First-principles data

With DFT-PBEsol, we obtain for Co2YSi2 (No. 139) (at 20 GPa) a calculated band gap of 0.00 eV.
With DFT (r2SCAN), we obtain for Cs2NaInClF5 (I4mm) a mean electron mass of 0.56 electron masses.
Calculations on Li2IrMg (No. 139) with AM05 yield an energy of formation of 0.00 eV per atom.
With DFT (r2SCAN), we obtain for BiTiZr2 (No. 63) a density of states within about 0.2 eV of the Fermi level of 0.999 states/eV per atom.
Calculations on Al2Ir2Fe2MnTi (No. 115) (P-4m2 atomic arrangement with 100% mixed pairs) with DFT-PBEsol yield a net moment of 0.38 μB per atom.
With PET-OMAD-S (machine-learned potential), we obtain for TiCuTlS3 (No. 11) an energy of formation of -0.90 eV per atom.
With r2SCAN+D3(BJ), we obtain for La2GeBr2 (No. 164) an energy of formation of -1.87 eV per atom.
Calculations on C20H10N4O2 (No. 2) (at 2 GPa) with r2SCAN+rVV10 yield a volume of 8.9 Å³ per atom. In experiments on C20H10N4O2 (P-1) at ambient pressure, the volume is 10.30 Å³/atom (296 K, diffraction).
With optPBE-vdW, we obtain for Cu2HgSiS2TeSe (P1) (-3% biaxial strain in the (001) plane) a mean electron mass of 0.10 electron masses.
With DFT-PBEsol, we obtain for PtLiRbF6 (No. 163) a shear modulus (Hill average) of 11.41 GPa, a Young's modulus (Hill average) of 29.90 GPa, a highest zone-centre vibration of the computed cell of 615.0 cm⁻¹, an energy relative to the P312 order of -0.015 meV/atom, a Poisson's ratio (Hill average) of 0.310 and a longitudinal speed of sound in a polycrystal of 3.045 km/s.
Calculations on InYF6 (No. 148) with DFT (LDA) (remark: doubtful: it relaxed to a cell whose proportions differ from the given one's by over 8%) yield a hole mass (harmonic mean over directions) of 2.557 m_e, a shear modulus (Hill average) of 17.69 GPa, a Young's modulus (Hill average) of 47.70 GPa, an elastic constant C11 of 64.44 GPa and an elastic constant C12 of 37.54 GPa.
Calculations on C4H3N3 (No. 7) (at 1.5 GPa) with HSE06+D3(BJ) yield a volume of 9.7 Å³ per atom. As measured, C4H3N3 (Pc) at ambient pressure has a volume of 10.74 Å³/atom (158 K, diffraction).
With DFT (r2SCAN), we obtain for InRh7 (No. 225) a volume of 14.3 Å³ per atom.
Calculations on Sc2Se3 (Fddd) (+1% biaxial strain in the (001) plane) with HSEsol yield a calculated smallest direct gap of 1.421 eV. In experiments on unstrained Sc2Se3 (Fddd), the band gap is 2.13 eV.
Calculations on NbTlO4 (No. 13) with DSH yield a calculated smallest direct gap of 4.330 eV.
With PBEsol+D3(BJ), we obtain for Au3TeO3F3 (No. 146) (remark: doubtful: it includes the strain energy of another functional's geometry) an energy of formation of -0.50 eV per atom.
Calculations on Ti6C (P-31m) with MACE-MPA-0 (machine-learned potential) yield a volume of 15.5 Å³ per atom.
With DFT (r2SCAN), we obtain for ScYTe (No. 129) a calculated band gap of 0.00 eV.
With HSE12, we obtain for Pb2SrTe3 (No. 164) (constrained to the SrSn2Te3 lattice) a mean electron mass of 0.19 electron masses.
Calculations on Ni2Ta3 (No. 139) with DFT-PBEsol (remark: without LO-TO splitting) yield a top optical phonon of 221 cm⁻¹.
With hybrid DFT (HSE06), we obtain for AlBN2 (No. 187) a calculated band gap of 3.70 eV.
With MS2, we obtain for Lu6TeO12 (No. 148) (constrained to the Bi6TeO12 lattice) a mean electron mass of 0.47 electron masses.
Calculations on GaY3O6 (No. 36) (+2% biaxial strain parallel to (001)) with hybrid DFT (HSE06) yield a mean electron mass of 0.45 electron masses.
With DFT-PBEsol, we obtain for Ga3Al4P6Sb (R3m) (on the lattice of Ga3Al4P6As) a density of states within about 0.4 eV of the Fermi level of 0.069 states/eV per atom.
Calculations on MoTaTi2C3 (No. 2) (P-1 atomic arrangement with 80% mixed pairs) with r2SCAN+D3(BJ)-ATM yield a density of states within about 0.4 eV of the Fermi level of 0.416 states/eV per atom.
With PET-OMAD-S+D3(BJ) (machine-learned potential), we obtain for Sb4TeSe3Cl4 (No. 156) a lowest optical phonon at the zone centre (negative if imaginary) of 56.25 cm⁻¹.
Calculations on RbPaF6 (Cmme) with r2SCAN+D3(BJ) yield a calculated smallest direct gap of 4.615 eV.
With BEEF-vdW, we obtain for InGeTe2 (No. 166) a density of states within about 0.4 eV of the Fermi level of 0.401 states/eV per atom.
Calculations on CoSb3Se3S5 (No. 8) with rev-vdW-DF2 (remark: doubtful: the cells may differ in a second way, such as a distortion that only some of them made, so their differences needn't come from the stated change) yield a volume of 22.7 Å³ per atom.
With SCAN+rVV10, we obtain for CrSeS (No. 156) (constrained to the VSeS lattice) a net moment of 0.79 μB per atom.
Calculations on Cu2Ag5 (No. 139) with EAM (force field) yield a bulk modulus of 111 GPa.
With r2SCAN+rVV10, we obtain for CoZnTe2 (No. 115) a net moment of 0.00 μB per atom.